Calculated properties

crystal & space group & theory & average volume per atom [Å³/atom] & measured \\
\hline
ordered Sn$_{0.5}$Ge$_{0.5}$O$_{2}$ & Cmmm, no. 65 & PBEsol & 10.8 & - \\
As & Cmce, no. 64 & optB88-vdW & 25.0 & volume 22.13 Å³/atom (diffraction) \\
ordered W$_{0.5}$Mo$_{0.5}$Si$_{2}$ & Cmmm, no. 65 & r2SCAN & 13.4 & - \\
ordered HfSe$_{0.75}$S$_{1.25}$ & Cm, no. 8 & PBE+D3(BJ) & 22.7 & - \\
Na3AgLi4Se4 & P-43m & PET-OMat-S (machine-learned potential) & 22.1 & - \\
Ge3Si & C2/m & SevenNet-l3i5 (machine-learned potential) & 22.9 & - \\
tetragonal VIr & - & MACE-MPA-0 (machine-learned potential) & 13.8 & volume 14.00 Å³/atom (diffraction) \\
Hf$_{2}$AsO$_{2}$Br & P2$_{1}$, no. 4 & PBE & 16.7 & - \\
WSiC2 & P3m1 & MACE-MPA-0 (machine-learned potential) & 11.6 & - \\
FeNi$_{3}$ & I4/mmm, no. 139 & EAM (force field) & 10.5 & FeNi3 (Pm-3m): volume 11.14 Å³/atom (diffraction) \\
GeSi4C5 & R3m & GFN1-xTB (tight binding) & 11.5 & - \\
zinc-blende SiC & - & PET-MAD-S 1.6 (machine-learned potential) & 10.3 & volume 10.35 Å³/atom (diffraction) \\